Computed values

hybrid DFT (HSE06) predicts that the v_Al–Mg_Al complex in rhombohedral lanthanum aluminum oxide (remark: the host may rearrange around Mg_Al–v_Al(+2); the host may rearrange around v_Al(+2); a lower state of v_Al(+2) may be missing; a level of Mg_Al–v_Al may be missing) has a binding energy of the complex (energy released on pairing) for Fermi energy at the valence band edge of 0.59 eV. DFT (r2SCAN) predicts that W2MoS6 (space group P3m1) (remark: signs depend on the cell's orientation) has a second-order NLO tensor element d22 of 0.11 pm/V. r2SCAN + spin-orbit coupling gives BaEuI2F2 (space group P4mm) a Eu orbital magnetic moment (spin quantization axis along c) of -0.004 μB and an orbital moment of Eu for a-axis magnetisation of -0.001 μB. r2SCAN with HSE06 band edges predicts that a F_O center in ordered LiTa0.5Nb0.5O3 (space group R3) (Wyck. 9b, frac. coords. 0.05 0.34 0.78) (remark: further charges may be stable) has a donor ionization energy (+/0) of 0.67 eV. r2SCAN+U predicts that Ba3TiNb2O9 (space group P-3m1) has an rms vibrational amplitude of barium along a single axis at T = 0 K of 0.034 angstrom, an rms vibrational amplitude of titanium along a single axis at T = 0 K of 0.038 angstrom, an rms vibrational amplitude of niobium along a single axis at T = 0 K of 0.030 angstrom and an rms vibrational amplitude of oxygen along a single axis at T = 0 K of 0.056 angstrom. r2SCAN with HSE06 band edges gives an O_i center in lithium metahafnate (space group C2/c) a classical barrier for nonradiative electron capture in the -1 charge state of 0.13 eV, an E_em (radiative e⁻ capture, initial charge -1) of 0.94 eV and a PL band width W(300 K) for electron capture by the -1 state of 0.88 eV. HSE06 + spin-orbit coupling gives conduction electrons in ordered SnTe0.2S0.8 (space group C2/m) a highest power factor normalised by the relaxation time at 600 K of 34 ×10¹⁰ W/(m K² s) and a highest power factor normalised by the relaxation time at 900 K of 61 ×10¹⁰ W/(m K² s). DFT (r2SCAN) predicts that Cs2CrAs2 (space group Ibam) has a magnon stiffness constant D of 271 meV Å² and an exchange stiffness A of 1.2 pJ/m. r2SCAN + spin-orbit coupling predicts that Ti6NbCo5 (space group Immm) has a MAE per unit volume of 0.0083 MJ/m³ and a magnetocrystalline energy of 0.0017 meV per magnetic atom. r2SCAN+rVV10 gives mercury(I) nitrite (space group P21/c) an EFG tensor eigenvalue V_zz for Hg of -48.8 ×10²¹ V/m², an EFG asymmetry parameter η at the Hg site of 0.13, an unsigned quadrupole coupling constant (QCC) of Hg of 456 MHz and a highest NQR transition frequency for Hg of 229 MHz. HSE06 + spin-orbit coupling gives conduction electrons in Al5C3N (space group P63/mmc) a 300 K Seebeck coefficient when doped to 1e+18 carriers per cubic centimeter of -468 μV/K, a 300 K Seebeck coefficient when doped to 1e+19 carriers per cubic centimeter of -273 μV/K and a 300 K Seebeck coefficient when doped to 1e+20 carriers per cubic centimeter of -108 μV/K. DFT (r2SCAN) gives LaTiIr (space group P4/nmm) an EFG tensor eigenvalue V_zz for Ir of 15.2 ×10²¹ V/m², an EFG asymmetry parameter η at the Ir site of 0.00, an unsigned quadrupole coupling constant (QCC) of Ir of 301 MHz and a highest NQR transition frequency for Ir of 150 MHz. G₀W₀@r2SCAN, plus r2SCAN's shift by spin-orbit coupling predicts that CsCuZrS3 (space group Cmcm) (on the r2SCAN structure) has a calculated direct gap E_g^dir of 1.73 eV. In the lab, it shows a band gap of 1.42 eV (diffuse reflectance). r2SCAN + spin-orbit coupling gives ordered Cr2Ga0.5Al0.5C (space group P-6m2) a MAE per unit volume of 0.077 MJ/m³ and a magnetocrystalline energy of 0.011 meV per magnetic atom. DFT (r2SCAN) gives BaAgB9O15 (space group R3c) (300 K) a percentage of the inverse lifetime of heat-carrying phonons due to four-phonon collisions of 9 and an off-diagonal contribution to lattice thermal conductivity in percent of 31. DFT (r2SCAN) gives Pd4AuIn3 (space group P4/mmm) an unsigned quadrupole coupling constant (QCC) of Au of 54.3 MHz and a highest NQR transition frequency for Au of 27.1 MHz. DFT (r2SCAN) predicts that the 193Ir Mössbauer resonance in BaIr2In2 (space group I4/mmm) has a Mössbauer quadrupole splitting of iridium of 0.84 mm/s, an EFG tensor eigenvalue V_zz for Ir of 5.48 ×10²¹ V/m² and an EFG asymmetry parameter η at the Ir site of 0.00. r2SCAN + spin-orbit coupling predicts that Ti2WFe (space group P4/mmm) has a Ti orbital magnetic moment (spin quantization axis along c) of -0.035 μB and an orbital moment of Ti for a-axis magnetisation of -0.031 μB. r2SCAN+rVV10 gives Tl2BiNpS4 (space group P2/m) a DOS-weighted average of E − E_VBM over occupied Tl 6s states of -5.35 eV and a DOS-weighted average of E − E_VBM over occupied Bi 6s states of -11.06 eV. hybrid DFT (HSE06) predicts that Y on Ge's site in diamond-cubic Ge (space group Fd-3m) (remark: further charges may be stable) has a (+/-) charge transition level above the VBM of 0.03 eV and a (+/-) charge transition level below the CBM of 0.73 eV. G₀W₀@PBE gives tetragonal lanthanum oxide chloride (space group P4/nmm) (structure relaxed at the r²SCAN level) a calculated band gap of 6.30 eV. r2SCAN+rVV10 with HSE06 band edges predicts that F on O's site in Ba4O3 (space group P-43m) (in the growth that favours it most) has a defect formation enthalpy with the Fermi energy at midgap of 0.22 eV. DFT (r2SCAN) predicts that the 193Ir Mössbauer spectrum of PrIr2Ge2 (space group P4/nmm) has an average isomer shift relative to Ir metal of 0.10 mm/s. r2SCAN+rVV10 shifted to the HSE06 gap predicts that Rb2NpCl2F4 (space group C2/m) has a direct-transition absorption onset at α = 10 × 10⁴ cm⁻¹ of 7.44 eV. r2SCAN + spin-orbit coupling gives Sr3EuCl8 (space group I4/mmm) a MAE per unit volume of -0.0041 MJ/m³ and a magnetocrystalline energy of -0.0086 meV per magnetic atom. an optimally tuned hybrid with spin-orbit coupling gives gallium(III) antimonide (at the r2SCAN+rVV10 geometry) a calculated band gap of 0.54 eV. As measured, it has a band gap of 0.67 eV (direct). DFT (r2SCAN) predicts that MgRu2O6 (space group P-31m) has a Weiss constant θ of -448 K. DFT (r2SCAN) predicts that the 155Gd Mössbauer resonance in Ce2GdPt3Pb3 (space group Amm2) has a Gd IS (vs. SmPd3 source) of 0.42 mm/s, a Gd quadrupole interaction eQV_zz of 1.96 mm/s, an EFG tensor eigenvalue V_zz for Gd of 4.45 ×10²¹ V/m² and an EFG asymmetry parameter η at the Gd site of 0.51. DFT (r2SCAN) gives Ag3Hf2F14 (space group P-1) an EFG tensor eigenvalue V_zz for Hf of -10.7 ×10²¹ V/m², an EFG asymmetry parameter η at the Hf site of 0.83, an unsigned quadrupole coupling constant (QCC) of Hf of 870 MHz and a highest NQR transition frequency for Hf of 173 MHz. r2SCAN + spin-orbit coupling predicts that Ti2V3Al2 (space group C2/m) has a MAE per unit volume of 0.065 MJ/m³ and a magnetocrystalline energy of 0.015 meV per magnetic atom. DFT (r2SCAN) predicts that Hf2AuC (space group R-3m) has an unsigned quadrupole coupling constant (QCC) of Au of 606 MHz, a highest NQR transition frequency for Au of 303 MHz and an EFG tensor eigenvalue V_zz for C of 0.09 ×10²¹ V/m². DFT (LDA) gives iron(III) selenite (space group P63/m) a spin magnetic moment of Fe of 0.84 μB.